Computed values

trigonal ordered PtSe₀.₂₅S₁.₇₅ (P3m1, no. 156), two-dimensional structure, 2-layer by PBE+D3(BJ) (remark: doubtful) => ionization energy 5.6 eV
Ag3TeS3Cl (R3m) by PET-OMat-S+D3(BJ) (machine-learned potential) => ΔEf -0.2 eV atom⁻¹
hexagonal W₅Ge₃ (P6₃/mcm, no. 193), neutral tungsten on the germanium site, 32-atom cell, Ge-rich growth conditions by PET-OMAD-S (machine-learned potential) => formation enthalpy 0.2 eV
rhombohedral AgP₂BiSe₆ (R3̄, no. 148), two-dimensional structure, 3-layer by PBE0@PBE (remark: doubtful: the k-mesh, or the interpolation on it, may be too coarse) => calculated minimum direct band gap 2.815 eV [lab value: AgP2BiSe6 (R-3): smallest direct gap 1.67 eV (at 20 K, by thermoreflectance, on a thin flake)]
rhombohedral ordered Rb₀.₅K₀.₅Cl(112̄0) surface (R3̄m, no. 166), film 6.8 angstroms in thickness by PBE+D3(BJ) (remark: doubtful: it includes the strain energy of another functional's geometry) => specific surface energy 0.3 J/m²
orthorhombic GdYGe₂(010) surface (Amm2, no. 38), film 4.3 angstroms in thickness by LDA+U => largest on-site spin moment 7.051 μ_B
indium(III) arsenide, (110) surface slab, thickness: approx. 9 Å by PBE+D4 => ionization energy 4.9 eV
Pd2Se3S (Pc) by r²SCAN (remark: doubtful: it includes the strain energy of another functional's geometry) => ΔEf -0.3 eV atom⁻¹
A15 Nb3Sn (Pm-3n) by GGA-PBEsol => V/N 18 A^3/atom [lab value: volume 18.42 Å³/atom (diffraction)]
4H-SnS2 (P63mc), sheet, 1 layer by PBE+D3(BJ) => cleavage energy 0.3 J/m²
tetragonal TiNbO₄(100) surface (I4̄m2, no. 119), film 5.9 angstroms in thickness by GGA-PBEsol => specific surface energy 0.8 J/m²
orthorhombic indium(II) sulfide(010) surface, film 21.3 angstroms in thickness by MACE-MPA-0+D3(BJ) (machine-learned potential) => specific surface energy 0.8 J/m²